Calculated properties

hexagonal manganese telluride in P63/mmc, no. 194, +2% biaxial strain in the (0001) plane, other dimensions held
functional: GGA-PBEsol
magnetic moment: 0.0 μB/atom

Pb4SSe3 in Pmm2
functional: rev-vdW-DF2
length of lattice vector a: 4.244 angstrom
lattice constant b: 4.432 angstrom
c: 11.96 angstrom
density: 8.107 g/cm³
average distance from each atom to its closest neighbor: 2.814 angstrom

monoclinic Sn2Ge2Se3Te in Pm, no. 6
functional: GLLB-SC
directionally averaged hole effective mass (harmonic mean): 0.322 m0

monoclinic SnSSe in C2/m, no. 12
functional: GW (G0W0@PBEsol)
calculated lowest direct band-gap energy E_dir: 1.522 eV

CuPt-ordered GaAs0.5Sb0.5 in R3m, no. 160, at 3 GPa
functional: GGA-PBE
average volume per atom: 26 Å³ per atom

trigonal Sr3ZrTi2O9 in P-3m1, no. 164, +1.5% shear strain between [11-20] and [0001]
functional: optB88-vdW
electron effective mass m*: 0.62 m0

hexagonal MnNBr in P-6m2, no. 187, at 2 GPa
functional: LDA
remark: not the ground state
magnetic moment: 1.3 μB/atom

rhombohedral CuAg3O2 in R-3m, no. 166
functional: GGA-PBE
remark: without LO-TO splitting
highest phonon wavenumber at q = 0 (without LO–TO splitting): 617 cm⁻¹

orthorhombic SnWO5 in Amm2, no. 38, +1% biaxial strain in the (010) plane
functional: GGA-PBEsol
length of lattice vector a: 3.846 angstrom
lattice constant b: 3.772 angstrom
c: 13.69 angstrom
density: 6.397 g/cm³
average distance from each atom to its closest neighbor: 1.905 angstrom
smallest first-neighbour distance of oxygen: 1.777 angstrom

orthorhombic InGaPAs in Pmm2, no. 25
functional: GGA-PBE
average volume per atom: 25 Å³ per atom

CsCl-type YZn
functional: GGA-PBEsol
average volume per atom: 22 Å³ per atom
experiment: volume = 22.56 Å³/atom (diffraction)

rhombohedral LiBiCl6 in R-3, no. 148
functional: PET-MAD-S 1.6 (machine-learned potential)
average volume per atom: 25 Å³ per atom

rhombohedral ZrTa6C7 in R-3m, no. 166
functional: GGA-PBEsol
remark: without LO-TO splitting
highest phonon wavenumber at q = 0 (without LO–TO splitting): 689 cm⁻¹

cubic CoV2 in Fm-3m, no. 225
functional: LDA
wavenumber of the lowest-lying optical phonon at the Brillouin zone centre (negative if imaginary): 223.6 cm⁻¹

monoclinic Al2Cu in C2/m, no. 12, +1% biaxial strain in the (001) plane
functional: GGA-PBEsol
calculated band gap E_g: 0.0 eV
experiment: unstrained Al2Cu (Al2Cu type, I4/mcm): band gap = 0 eV (a metal, no gap)

orthorhombic GeSc2SeTe3 in Imm2, no. 44, +3% biaxial strain in the (100) plane
functional: GGA-PBE
length of lattice vector a: 5.771 angstrom
lattice constant b: 6.064 angstrom
c: 11.85 angstrom
density: 5.001 g/cm³
average distance from each atom to its closest neighbor: 2.783 angstrom
smallest first-neighbour distance of selenium: 2.552 angstrom